When Li15Sn2Si [P6/mmm] is calculated with r2SCAN, the largest atomic moment is 0.11 μB, the magnetisation is 0.10 T, the size of the spin polarisation at Fermi level is 6 % and the lead of parallel spins over the best other order is 11 meV per magnetic atom.

When KIn3S4 [I422, tetragonal] is calculated with r2SCAN, the volume is 25.5 Å³/atom.

When Tl3SnF5 [I4cm, tetragonal] is calculated with PBE, the volume is 24.1 Å³/atom.

We ran r²SCAN+U on ScCr(BO3)2 [R-3, rhombohedral] (remark: the magnetic order is undecided) and found that its largest atomic moment is 2.48 μB, its magnetisation is 0.37 T and its lead of parallel spins over the best other order is 0.0 meV per magnetic atom.

When CsCdScS3 [R3m, rhombohedral] is calculated with r2SCAN, the volume is 25.8 Å³/atom.

We ran r²SCAN+rVV10 on ordered HfI1.5Br0.5 [P2_1/m, monoclinic] and found that its density is 7.57 g/cm³, its energy above competing phases is 92 meV/atom and its cohesive energy is 4.15 eV/atom.

We ran PBEsol on UNbN2 [R-3m, rhombohedral] and found that its PBEsol gap of the bands other than f, at the valence in the Hubbard-I limit is 0.0 eV.

We ran r2SCAN on KTaSe2 [P6_3/mmc, hexagonal] and found that its magnetic moment is 0.00 μB/atom.

When Li3RuO4 [P2/c, monoclinic] is calculated with HSE06, the calculated band gap is 2.82 eV.

We ran r²SCAN+U on FeTaO4 [Cmmm, orthorhombic] and found that its density is 7.45 g/cm³.

When Ba2BeSi2O7 [P-42_1m, tetragonal] is calculated with r2SCAN, the volume is 13.9 Å³/atom.

We ran r2SCAN on EuHf(BO3)2 [R-3] and found that its density is 6.15 g/cm³, its energy above competing phases is -9 meV/atom and its cohesive energy is 6.96 eV/atom.

When VW3C3 [P3m1, trigonal] is calculated with r2SCAN, the formation energy is -0.16 eV/atom.

We ran r²SCAN+rVV10 on ordered CsI0.8Br0.2 [Imm2, orthorhombic] and found that its volume is 46.7 Å³/atom.

When Li3CrI6 [C2/m, monoclinic] is calculated with r²SCAN+rVV10 (remark: the magnetic order is undecided), the magnetic moment is 0.30 μB/atom.

We ran r²SCAN+U on Mo7O(P2O7)6 [Amm2, orthorhombic] and found that its density is 3.37 g/cm³.

We ran r²SCAN+D4 on LuBiO2Te [Cmcm] and found that its formation energy is -2.07 eV/atom.

We ran r2SCAN on the (110) surface of Ti4ReAl3 [I4/mmm] and found that its surface energy is 2.04 J/m2.

When Mn3Sb2Te [Cmcm, orthorhombic] is calculated with r2SCAN, the formation energy is -0.28 eV/atom.

When Na3Ni5O10Br2 [P1, triclinic] is calculated with r²SCAN+rVV10, the formation energy is -1.21 eV/atom.

When BeMoO4 [I-4, tetragonal] is calculated with r2SCAN, the volume is 19.2 Å³/atom.

When Sr2CuTeO6 [I4/m] is calculated with HSE06, the largest atomic moment is 0.77 μB, the magnetisation is 0.00 T and the lead of parallel spins over the best other order is -5 meV per magnetic atom. As measured, it has an ordered moment of 0.69 μB (tetragonal double perovskite, powder, for Cu, 1.5 K, neutron diffraction).

When ordered Se4I0.5Br0.5 [P1, triclinic] is calculated with r²SCAN+D4, the density is 4.64 g/cm³.

We ran r2SCAN on Cs2Zn3N2S [P2_1, monoclinic] and found that its volume is 25.0 Å³/atom.

We ran r2SCAN on BaRh3Pb2 [P6mm] and found that its volume is 22.3 Å³/atom.

We ran HSE06 on Ca2CuZn2Sb3 [P-3m1, trigonal] and found that its volume is 25.0 Å³/atom.

We ran r2SCAN on GdCo2Be3 [P6/mmm] and found that its largest atomic moment is 7.12 μB, its magnetisation is 0.00 T, its size of the spin polarisation at Fermi level is 0.0 % and its lead of parallel spins over the best other order is -21 meV per magnetic atom.

We ran r²SCAN+U on Sr2FeSiO6 [Fm-3m, cubic] and found that its density is 5.37 g/cm³.

When KNa5O3 [I-4m2, tetragonal] is calculated with r2SCAN, the volume is 15.2 Å³/atom.

We ran HSE06 on wurtzite-stannite Cu2ZnGeTe4 and found that its calculated band gap is 0.57 eV.

We ran r2SCAN on U2AsS [R-3m, rhombohedral] and found that its formation energy is -1.48 eV/atom.

We ran r²SCAN, on the structure from r²SCAN, of the electrons alone on B2As [C2/m] and found that its refractive index in r2SCAN is 2.901 and its birefringence in r2SCAN is 0.453.